crystal, space group, system, theory, remark, result, observed
vacancy-ordered double perovskite Rb₂SnBr₆, Fm3̄m, -, DFT (PBE), -, lattice constant a 11.00 Å, "a = 10.6 Å (J1_1 (K2PtCl6 type), diffraction)"
Ba2 Cl2 P1 Rb1, P6̄m2, -, PET-OMAD-S (machine-learned potential), -, lowest optical phonon at the zone centre (negative if imaginary) 40.80 cm⁻¹, -
2H-MoTe2, P63/mmc, "sheet, 1 layer", HSE06@PBE, -, calculated smallest direct gap 1.513 eV, "MoTe2 (P63/mmc): smallest direct gap 1.06 eV (roughly, as the A exciton's energy, at an unstated temperature, by spectroscopic ellipsometry, on exfoliated multilayer flakes)"
Al2 As2 Ga1 P1, P3m1, "(112̄0) slab, thickness t = 7.9 Å", HSE06@PBE, -, electron affinity 3.88 eV, -
Ni2In3, P-3m1, "(10-10) surface, 11.5 Å film", PBE+D2, -, density of states within about 0.2 eV of the Fermi level 0.519 states/eV per atom, -
SnGe, F-43m, "(110) surface, 10.8 Å film, hydrogen-capped", PET-OMat-S (machine-learned potential), -, surface energy relative to the bulk and H2 molecules 0.343 J/m², -
Cd2 S3 Se1 Te2 Zn4, Cm, -, DFT (PBE), doubtful: the gap is so narrow that the bands may be inverted, mean electron mass 0.09 m_e, -
Li3PS2Se2, P-421m, "(100) surface, 9.2 Å film", SevenNet-l3i5 (machine-learned potential), -, surface energy 0.18 J/m2, -
Mg1 Te2 Zn1, Pmn2₁, -, DFT (PBE), -, lattice constant a 4.470 Å; lattice constant b 7.814 Å; lattice constant c 7.320 Å, -
In2 S1 Se1, P3m1, "isolated sheet, 4-layer", PET-OMat-S+D3(BJ) (machine-learned potential), -, cleavage energy 0.34 J/m2, -
Mo1 N1 Ta1, P4/nmm, "O_N, substituted fraction x = 1/8", r2SCAN meta-GGA, -, density of states within about 0.4 eV of the Fermi level 0.276 states/eV per atom, -
Cs2 F1 O3 P1, Pnma, -, r2SCAN meta-GGA, -, volume 20.9 Å³/atom, "volume 20.90 Å³/atom (240 K, diffraction)"